Calculations on the body-centered cubic niobium metal (110) surface (t_film = 4.7 Å) with DFT-PBE yield a mean nearest-neighbor separation of 2.687 angstrom, a slab thickness d between the centres of the outermost atoms of 2.118 angstrom and a shortest interatomic distance of 2.687 angstrom.
Calculations on the (110) surface of LiVF4 in I41/a (6.9 Å film) with DFT-PBE yield an electron affinity of 4.1 eV.
Calculations on orthorhombic FeTiB₂ in Pmn2₁, no. 31 with DFT-r2SCAN (remark: not the ground state) yield an average DOS within approximately ±0.2 eV of the Fermi level of 0.343 states/eV per atom, a spin polarization P close to the Fermi level of 20.85 % and a maximum site-projected spin moment of 2.093 Bohr magnetons.
Calculations on the trigonal Zn₂SSe (11-20) surface in P3m1, no. 156 (t_film = 7.9 Å) with Stillinger-Weber (force field) yield a specific surface energy of 1.0 J m⁻².
Calculations on monoclinic Bi₂Sb₂Se₃S₃ in Pm, no. 6 with PBE+D3(BJ) yield a calculated band gap Eg of 0.3 eV.
With DFT-PBEsol, we obtain for trigonal CrLiPBr in P3m1, no. 156 a Debye temperature from elastic constants of 346.1 K.
In the lab, FeB (Pnma) shows a formation enthalpy of -71.13 kJ/mol (298 K). Calculations on beta-FeB in Pnma with DFT-r2SCAN (remark: doubtful: it includes the strain energy of another functional's geometry) yield a formation energy per atom of -0.2 eV per atom.
Calculations on the orthorhombic strontium difluoride (010) surface in Pnma, no. 62 (t_film = 7.5 Å) with HSE06@PBE yield a calculated direct band gap of 8.110 eV.
Experiment gives CuI (F-43m) an electron affinity of 2.1 eV. With r2SCAN+D3(BJ), we obtain for a sheet of CuI in P4/nmm (3 layers) an electron affinity of 2.6 eV.
In the lab, CdTe (P63mc) shows a band gap of 1.47 eV (film, UV-Vis absorption). Calculations on the hexagonal cadmium(II) telluride (10-10) surface (t_film = 12.1 Å) with HSE06@PBE yield a calculated band gap Eg of 1.8 eV.
With DFT-PBEsol, we obtain for Ta5Sb2As2 in C2/m an average distance from As to its 6 nearest neighbors of 2.653 angstrom and an average distance from Sb to its 6 nearest neighbors of 2.880 angstrom.
Measurements on SnS2 (P-3m1) find an electron affinity of 4.16 eV (single crystal, 300 K, slight surface contamination, possible band bending, XPS and IPES). Calculations on a sheet of 4H-tin(IV) sulfide in P6₃mc, no. 186 (1L nanosheet) with PBE+D3 yield an electron affinity of 5.2 eV.
With DFT (LDA), we obtain for Sn substituting for As (site 1 of 2) in Al5P3As2 in R3m (1 in 8) (remark: doubtful: the moment doesn't fit the electron count, so bands are partly filled on this k-mesh) a cell spin magnetic moment of 0.555 Bohr magnetons and a maximum site-projected spin moment of 0.094 Bohr magnetons.
With DFT-PBEsol, we obtain for the trigonal NbMnAs₂ (10-10) surface in P-3m1, no. 164 (t_film = 6.2 Å) a calculated band gap Eg of 0.0 eV.
With DFT-PBEsol, we obtain for a neutral interstitial F atom (Fᵢ) in monoclinic Ga₅As₄Sb in Cm, no. 8 (pure-element reservoirs, 30-atom supercell) a ΔEf of -2.1 eV.
With DFT-PBEsol, we obtain for a neutral Ta-site vacancy (V_Ta) (3-fold site) in hexagonal tantalum mononitride in P-62m, no. 189 (36-atom simulation cell, Ta-rich chemical potentials) a ΔEf of 4.6 eV.